BiTaO4 (C2/c) / DFT-r2SCAN / computed band gap: 3.2 eV; vs observed: BiTaO4 (P-1): band gap 2.77 eV (powder, UV-visible diffuse reflectance)
RbAgPa2Se6 (P-31m) / r2SCAN+rVV10 / total magnetic moment per atom: 0.0 μB per atom
RhZn2 (#63) / DFT-PBE / heat of formation: -0.4 eV atom⁻¹
γ-CuBr (#216) / DFT-r2SCAN / ρ_calc: 5.27 g/cc / energy relative to the most stable decomposition products: 48 meV/atom / cohesive energy E_c: 2.94 eV atom⁻¹; vs observed: density 5 g/cm³, cohesive energy 2.9 eV per atom
Ba5PHF8 (#99) / r2SCAN+rVV10 / volume per atom: 20 Å^3/atom
CsVH3 (#194), transition: Néel / PBE force theorem / paramagnetic Curie temperature θ_p (force theorem): -877 K
ordered Hg0.5Cd0.5Se (#115) / HSE06+D3 / heat of formation: -0.5 eV atom⁻¹
K2ReI6 (#225) / DFT-r2SCAN / heat of formation: -0.8 eV atom⁻¹
CsCrI3 (Pnnm) / r2SCAN+rVV10 / largest atom-resolved magnetic moment: 3.66 μ_B / magnetic polarization J: 0.00 T / energy of the lowest non-ferromagnetic order relative to the ferromagnetic state: -2 meV per magnetic atom; vs observed: CsCrI3 (β, Pbcn): ordered moment 3.16 μB (for Cr, 1.2 K, neutron diffraction)
Ta3C2N (#194) / DFT-r2SCAN / heat of formation: -0.9 eV atom⁻¹
NaAg(CN)2 (C2/m) / DFT-r2SCAN / volume per atom: 17 Å^3/atom; vs observed: NaAg(CN)2 (C2/c): volume 17.61 Å³/atom (diffraction)
tetragonal double perovskite Sr2ZnWO6 / DFT-r2SCAN / total magnetic moment per atom: 0.0 μB per atom